| Formula | Symmetry | Theory | Remark | Result | observed |
|---|---|---|---|---|---|
| skutterudite IrSb₃ | - | revPBE | - | formation enthalpy -0.32 eV/atom | formation enthalpy = -182 kJ/mol (powder, high-temperature direct synthesis calorimetry) |
| rock-salt KCl | Fm3̄m | HSE06+D3 | of the electrons alone, at long wavelengths | RI 1.50; n_max − n_min 0.000 | refractive index = 1.5 (at 2500 nm) |
| LiFePO4 | Pnma | vdW-DF-cx | - | average volume per atom 10.3 Å³/atom | volume = 10.41 Å³/atom (diffraction) |
| alpha-Ta5Si3 | I4/mcm | r2SCAN-L | - | formation enthalpy -0.57 eV/atom | formation enthalpy = -0.434 eV/atom (298 K) |